| Compound | Symmetry | System | Functional | Remark | Result | lab value |
|---|---|---|---|---|---|---|
| TiZrLi4Si2O10 | No. 99 | -2.4% biaxial strain in the (001) plane | PW91+U | - | calculated bandgap energy 3.90 eV | - |
| AlN | - | +1% uniaxial strain along [0001], other dimensions held | DFT (PBEsol) | - | m_e* 0.29 m0 | - |
| Ga3Al2InN6 | P31m | - | PET-OMat-S (machine-learned potential) | - | Voigt–Reuss–Hill shear modulus 103.5 GPa; Young's modulus E in the Hill approximation 257.0 GPa; second-order elastic constant C11 316.9 GPa; second-order elastic constant C12 107.1 GPa; second-order elastic constant C13 78.05 GPa; second-order elastic constant C33 333.7 GPa | - |
| GaSb | - | - | RPBE | - | calculated bandgap energy 0.00 eV | band gap 0.8 eV (80 K, optical absorption edge) |
| GaSe | - | 2D form, -1% uniaxial strain along a shortest lattice vector | DFT (PBE) | - | CBM depth below vacuum 3.94 eV | - |
| Li2NaKSe2 | No. 99 | -1% biaxial strain in the (001) plane | SCAN | - | calculated minimum vertical band gap 2.737 eV | - |
| NbTa2PN2 | No. 6 | - | MACE-MPA-0 (machine-learned potential) | - | Voigt–Reuss–Hill shear modulus 40.34 GPa; Young's modulus E in the Hill approximation 111.7 GPa; ν_VRH 0.384; polycrystalline longitudinal elastic wave velocity v_l 4.522 km s⁻¹; v_t (polycrystal) 1.959 km s⁻¹; θ_D from elastic constants 276.5 K | - |
| PtP2 | No. 15 | - | MACE-MPA-0 (machine-learned potential) | - | ΔE_f -0.61 eV/atom | - |
| FeSi-type RuSi | P213 | - | HSE06 hybrid DFT | doubtful: the step to a band edge, which was taken from another method's bands, may not hold here | calculated bandgap energy 0.61 eV | band gap 0.26 eV (electrical transport) |
| NbVLi2O6 | No. 225 | - | PET-OMat-S (machine-learned potential) | without LO-TO splitting | ω_max(Γ) 915 cm^-1 | - |
| SnTiBa2O6 | No. 123 | +2% biaxial strain in the (001) plane | DFT (PBEsol) | - | total energy per atom referenced to zero strain 10.26 meV atom⁻¹; average in-plane stress (tensile positive) 5.914 GPa | - |
| BaAl4 | I4/mmm | -1.5% uniaxial strain along [001] | DFT (PBEsol) | - | cell volume per atom 22.8 Å3/atom | - |
| InSc3N4 | No. 69 | - | SevenNet-l3i5 (machine-learned potential) | - | energy relative to the Pmmm ordering 6.138 meV atom⁻¹ | - |
| Zr2CaSrO6 | No. 44 | - | r2SCAN meta-GGA | doubtful | m_h* (harmonic average over directions) 2.192 m0 | - |
| ZnCdTe2 | No. 115 | - | DFT (PBEsol) | - | ΔE_f -0.38 eV/atom | - |
| Ti3Si3N8 | No. 174 | - | DFT (PBE) | - | cell volume per atom 12.3 Å3/atom | - |
| MgSnO3 | R3m | +2% biaxial strain in the (0001) plane | rev-vdW-DF2 | - | cell volume per atom 14.1 Å3/atom | - |
| MoHfS4 | - | sheet | DFT (PBE) | - | mean nearest-neighbour distance 2.461 Å; thickness d from the bottommost to the topmost atom 3.171 Å; unit-cell parameter a 3.334 Å; unit-cell edge length b 5.900 Å; average nearest-neighbor distance at the 6-coordinate Hf site 2.547 Å | - |
| rutile MgF2 | P42/mnm | +1.5% biaxial strain in the (001) plane | DFT-LDA | - | calculated bandgap energy 6.95 eV | unstrained MgF2 (P42/mnm): band gap 12.2 eV |
| Al2Mg2O5 | No. 2 | - | r2SCAN meta-GGA | - | m_e* 0.41 m0 | - |
| AlGa2BAs4 | No. 156 | -4.5% uniaxial strain along [1-100], other dimensions held | HSE06 hybrid DFT | doubtful: the step to a band edge, which was taken from another method's bands, may not hold here | calculated bandgap energy 0.45 eV | - |
| Ni7Sm3As2P2 | No. 12 | - | DFT (PBE) | - | cell volume per atom 15.2 Å3/atom | - |
| ZrS2 | - | 2D form | HSEsol | - | CBM depth below vacuum 5.12 eV | - |
| CaC2 | I4/mmm | - | DFT-LDA | - | cell volume per atom 14.8 Å3/atom | CaC2 (P-1): volume 16.32 Å³/atom (diffraction) |